Computed values

compound, space group, case, theory, result, experiment
cubic Laves phase YCo2, Fd-3m, non-spin-polarized, r2SCAN, shear modulus 48 GPa; E-modulus 129 GPa, -
VSI, P2_1/m, -, r²SCAN+rVV10, calculated Eg^dir 0.07 eV, -
Tl2MnSnSe4, I-42m, -, r²SCAN+rVV10, maximum magnetic moment on an individual atom 4.32 μB; μ0M 0.00 T; FM stabilisation energy against the most favourable competing order -15 meV per magnetic atom, -
NaAuCO3, C2/c, -, r2SCAN, density 5.71 g cm⁻³; cohesion energy 4.71 eV/atom, -
Rb2PdBr5, P4/mmm, -, r²SCAN+rVV10, cell volume per atom 34.0 Å³/atom, -
Ba2HfSnO6, P4/mmm, -, HSE06, heat of formation -2.87 eV/atom, -
PbBiVO5, P-1, -, r2SCAN, heat of formation -1.95 eV/atom, -
Zr6MnBi2, P-62m, -, r2SCAN, density 8.30 g cm⁻³; decomposition energy (negative if stable) -25 meV atom⁻¹; cohesion energy 5.00 eV/atom; density of states at the Fermi energy 0.55 per eV per atom, -
La2Fe2Si2C, C2/m, -, r2SCAN, heat of formation -0.50 eV/atom, -
MnCrS2, R3m, -, r2SCAN, density 3.42 g cm⁻³; cohesion energy 4.05 eV/atom; density of states at the Fermi energy 0.453 per eV per atom, -
RbCrI3, P-1, -, r²SCAN+U+rVV10, density 4.28 g cm⁻³; decomposition energy (negative if stable) 28 meV atom⁻¹, -
FrAtBr, P4mm, -, r2SCAN, calculated Eg 1.61 eV, -
TlAlSi2S6, I4/mcm, -, r²SCAN+rVV10, density 3.09 g cm⁻³; decomposition energy (negative if stable) -2 meV atom⁻¹; cohesion energy 4.29 eV/atom, -
K3Hg2Bi3, Cmcm, -, LDA, cell volume per atom 32.1 Å³/atom, -
Cu2GeTeI2, P3m1, -, r²SCAN+rVV10, net magnetic moment μ 0.00 Bohr magnetons per atom, -
Ca3AsCl3, Pm-3m, -, r2SCAN, density 2.64 g cm⁻³; decomposition energy (negative if stable) -43 meV atom⁻¹; cohesion energy 4.17 eV/atom, -
Hf2CN, R-3m, -, r2SCAN, density 13.19 g cm⁻³; cohesion energy 7.84 eV/atom; density of states at the Fermi energy 0.22 per eV per atom, -
MgB2C2, Cmce, -, "diffusion Monte Carlo on cohesion (with LDA's fixed nodes, against r²SCAN)", change in cohesive energy on going from DFT to diffusion QMC -0.10 eV/atom, -
Fr2NaSbCl6, P6_3mc, -, HSEsol, net magnetic moment μ 0.00 Bohr magnetons per atom, -
NiFeGaO4, Imma, -, PBE, density 5.64 g cm⁻³; decomposition energy (negative if stable) 22 meV atom⁻¹; cohesion energy 4.87 eV/atom, -
Ca4YO(BO3)3, Cm, -, r2SCAN, heat of formation -3.24 eV/atom, -
KCrAs, P4/nmm, -, r2SCAN, maximum magnetic moment on an individual atom 3.37 μB; μ0M 0.00 T; absolute spin polarisation at the Fermi level 0.0 %; FM stabilisation energy against the most favourable competing order -9 meV per magnetic atom, -
Ca2Rh2PdSi, C2/m, -, r2SCAN, heat of formation -0.77 eV/atom, -
Mn3RuSnSb3, C2/c, -, r2SCAN, density 7.62 g cm⁻³; cohesion energy 3.52 eV/atom; density of states at the Fermi energy 0.503 per eV per atom, -
Rh3PtAl4, I4/mmm, -, r2SCAN, net magnetic moment μ 0.00 Bohr magnetons per atom, -
AlAsO4, P2_12_12, -, r2SCAN, net magnetic moment μ 0.00 Bohr magnetons per atom, -
antifluorite Rb2O, -, -, r2SCAN, cell volume per atom 25.6 Å³/atom, volume 25.52 Å³/atom (diffraction)
YAH (YAlO3), -, -, optB86b-vdW, density 4.60 g cm⁻³; decomposition energy (negative if stable) 116 meV atom⁻¹, "YAlO3 (Pnma): density 5.37 g/cm³ (298 K, Ce-activated)"
Gd4Mg2Cu3, Cmmm, -, r2SCAN, heat of formation -0.14 eV/atom, -
CaCu2, Imma, -, r2SCAN, K0 65 GPa, -
Ti3Pt3ZnSb2, P3m1, -, r2SCAN, density 9.98 g cm⁻³; cohesion energy 5.00 eV/atom, -
MoTeI, F-43m, -, rev-vdW-DF2, heat of formation -0.21 eV/atom, -